Computed values

## CuAl3 in P4/mmm, no. 123
PW91 results
computed electronic band gap: 0.0 eV

## ordered PtSSe0.25Te0.75 in R3m, no. 160
DFT (PBEsol) results
effective mass of electrons: 0.35 m₀

## W2Zr2S3Se5 in P3m1
GFN1-xTB (tight binding) results
remark: doubtful: it relaxed to a cell whose proportions differ from the given one's by over 8%
V/N: 20 Å³/atom

## MnZnSe2 in P3m1, no. 156, biaxially strained by -1.6% in the (11-20) plane
DFT (PBEsol) results
remark: doubtful: the gap is so narrow that the bands may be crossed or inverted
computed electronic band gap: 0.1 eV

## TaNbMoP3 in R3, no. 146
SevenNet-0 (machine-learned potential) results
remark: without LO-TO splitting
highest Γ-point phonon frequency: 299 cm^-1

## RuCoNiAl6 in Imm2, no. 44
DFT (PBEsol) results
formation energy: -0.3 eV per atom

## Na2InSn in F-43m
r2SCAN meta-GGA results
DOS within ~0.2 eV of E_F: 0.597 states/eV per atom
mean Fermi speed: 6.440 10⁵ m/s

## Co6AsP in C2, -0.5% biaxial strain in the (010) plane
DFT (PBEsol) results
DOS within ~0.4 eV of E_F: 1.112 states/eV per atom
spin polarization near E_F: -49.26 %
largest atomic spin magnetic moment: 1.337 Bohr magnetons
strain energy: 0.480 meV atom⁻¹
average in-plane stress (σ_xx + σ_yy)/2 (tensile > 0): -1.521 GPa

## GaTaC2 in R3m, no. 160, keeping the GaVC2 lattice
DFT (PBE) results
average nearest-neighbor distance: 1.977 Å
mean distance d_avg of the 4 nearest atoms from the Ta site: 2.005 Å

## GaInAsN in R3m, no. 160
PET-MAD-S 1.6 (machine-learned potential) results
lowest optical phonon frequency at Γ (imaginary shown as negative): 63.29 cm^-1

## Mo6PbSe4S4 in P-1, +0.5% biaxial strain in the (001) plane
WC results
remark: doubtful: the average over energy may be far from the value at the Fermi level itself, and can even change the other way
DOS within ~0.4 eV of E_F: 0.455 states/eV per atom

## SiNi3 in Pm-3m, no. 221
DFT (PBEsol) results
V/N: 10 Å³/atom

## ZrNb4N5 in Immm, no. 71
revPBE results
remark: doubtful: it includes the strain energy of another functional's geometry
formation energy: -1.0 eV per atom

## Ca2TaSnO6 in P4/mmm, at 2.5 GPa
DFT-LDA results
DOS within ~0.2 eV of E_F: 0.406 states/eV per atom

## Fe2PtNi in Cmmm, no. 65
SevenNet-0 (machine-learned potential) results
V/N: 13 Å³/atom

## NbV2MoO6 in R3, no. 146
PW91 results
remark: doubtful
net magnetization: 0.3 Bohr magnetons per atom

## Tl2PbSnF6 in P4/mmm, no. 123
r2SCAN meta-GGA results
remark: doubtful
effective mass of electrons: 0.53 m₀

## PtNi3HfSi in P3m1
DFT (PBEsol) results
DOS within ~0.4 eV of E_F: 0.663 states/eV per atom

## ZrSi2C3 in P3m1, no. 156
DFT (PBE) results
remark: doubtful
effective mass of electrons: 0.64 m₀

## NiCu2Zn in P4/mmm, -1.5% uniaxial strain along [001]
DFT (PBEsol) results
V/N: 11 Å³/atom
measured: unstrained NiCu2Zn (P4/mmm): volume 12.01 Å³/atom (diffraction)

## In4GaPSb4 in Cm, +2% biaxial strain in the (010) plane
DFT (PBE) results
V/N: 34 Å³/atom

## cubic Si3N4
PW91 results
remark: doubtful: it includes the strain energy of another functional's geometry
energy relative to the P63/m phase: 122.8 meV atom⁻¹

## Mn2CoPd in P4/mmm, no. 123
PET-OMat-S (machine-learned potential) results
V/N: 13 Å³/atom

## ordered Al0.5Ga0.5N in P-6m2, no. 187
PBE+D3(BJ) results
V/N: 15 Å³/atom